We ran WC on La₂FeSnO₆ in R-3, no. 148 (remark: not the ground state) and found that its theoretical largest energy gap near the Fermi level is 0.994 eV and its theoretical highest occupied to lowest unoccupied eigenvalue gap is 0.072 eV.
We ran r²SCAN on MoSn₄S₁₀ in C2/m, no. 12 and found that its D(E) averaged from about 0.4 eV below to about 0.4 eV above EF is 0.196 states/eV per atom, its spin polarization around the Fermi energy is 77.77 % and its max. atomic spin moment ms is 1.488 Bohr magnetons.
We ran r²SCAN on neutral interstitial Li in ordered Na₀.₅Li₀.₅YF₄ in Cmcm, no. 63 (supercell size: 24 atoms) and found that its max. atomic spin moment ms is 0.090 Bohr magnetons.
When YGa₄ScN₆ in C2/m, no. 12 is calculated with GGA-PBEsol, the me* is 0.15 m0.
When a (111)-oriented surface of Ra₂Sn in Fm-3m, no. 225 (9.8 Å thick) is calculated with SCAN+rVV10, the specific surface energy is 0.35 J/m2.
When an As dopant on a N site (site 2 of 2) in wurtzite-derived BeSiN₂ (1 out of 32) is calculated with HSE, the theoretical largest energy gap near the Fermi level is 4.862 eV and the theoretical highest occupied to lowest unoccupied eigenvalue gap is 4.862 eV.
When a Cd dopant on an Ag site in Ag₂TiF₆ in P-31m, no. 162 (1 out of 6) is calculated with LDA+U, the theoretical largest energy gap near the Fermi level is 1.802 eV and the theoretical highest occupied to lowest unoccupied eigenvalue gap is 0.000 eV.
We ran r²SCAN on a Si dopant on an As site (site 6 of 6) in Al₇PAs₆ in Cm, no. 8 (1 out of 18) and found that its theoretical largest energy gap near the Fermi level is 1.608 eV and its theoretical highest occupied to lowest unoccupied eigenvalue gap is 0.000 eV.
When a (100)-oriented surface of CaCoNiGe₂ in I-4m2, no. 119 (4.0 Å thick) is calculated with r²SCAN, the specific surface energy is 1.34 J/m2.
We ran DD-RSH-CAM on a Cd dopant on a Se site (site 1 of 2) in ε-InSe (1 out of 16) and found that its theoretical largest energy gap near the Fermi level is 0.582 eV. When undoped InSe (P-6m2) is measured, the band gap is 1.31 eV (4 K, near-band-edge photoluminescence peak).
We ran r²SCAN+D3(BJ)-ATM on W substituting for Hf in HfO2 in P42/nmc (1 in 16) and found that its substitution energy E_sub is 6.30 eV.
We ran r²SCAN on a P dopant on a Sb site in Au₇AgIn₂Sb₂ in C2/m, no. 12 (1 out of 4) and found that its substitution energy E_sub is 0.95 eV.